Computed values

Task: estimate the HSE06 result for LaHI$_2$ (P6$_3$/mmc, no. 194).
Answer: calculated band gap 3.98 eV

Q: What does HSE06 give for tetragonal rubidium hexabromotellurate(IV)?
A: The calculated band gap is 2.54 eV.
Measurements on Rb2TeBr6 (Fm-3m) find an optical gap of 2.07 eV (powder, UV-visible absorption edge).

Task: estimate the GW (G0W0@HSE06) result for Pb$_3$Cs$_5$F$_{15}$ (R3m, no. 160) (start: HSE06).
Answer: calculated band gap 4.74 eV

Task: estimate the PBE result for Fe$_4$ScP$_2$ (P4$_2$/mnm, no. 136).
Answer: calculated band gap 0.00 eV

Q: What does an optimally tuned hybrid with spin-orbit coupling give for Mg$_2$SeS (R$\bar{3}$m, no. 166)?
A: The calculated band gap is 3.51 eV.

Task: estimate the DD-RSH-CAM result for simmonsite AlLiNa$_2$F$_6$.
Answer: calculated band gap 15.01 eV

Task: estimate the HSE06 result for BiLaF$_6$ (P$\bar{6}$m2, no. 187).
Answer: calculated band gap 7.02 eV

Q: What does HSE06 give for AuTlS$_2$ (C2/c, no. 15)?
A: The calculated band gap is 1.33 eV.